Calculations on CaFeO4 [No. 82] (in the unit cell of CaRuO4) with r2SCAN meta-GGA yield a largest local magnetic moment (spin contribution) of 1.327 μ_B.
With r²SCAN+rVV10, we obtain for MnF3 [No. 167] (in the unit cell of CoF3) a largest local magnetic moment (spin contribution) of 3.547 μ_B. As measured, unstrained MnF3 (monoclinic, C2/c) has an ordered moment of 4 μB (for Mn, 4.2 K).
Calculations on wolframite-type NiMoO4 [P2/c] (+2% biaxial strain in the (010) plane) with DFT-LDA (remark: not the ground state) yield a largest local magnetic moment (spin contribution) of 1.483 μ_B. As measured, unstrained NiMoO4 (C2/m) has an ordered moment of 1.62 μB (for Ni, 1.5 K, neutron powder diffraction).
Calculations on CaCoOS [No. 36] with r²SCAN0 yield a largest local magnetic moment (spin contribution) of 2.507 μ_B. Experiment gives CaCoOS (P63mc) an ordered moment of 2.72 μB (for Co, 8 K, neutron powder diffraction).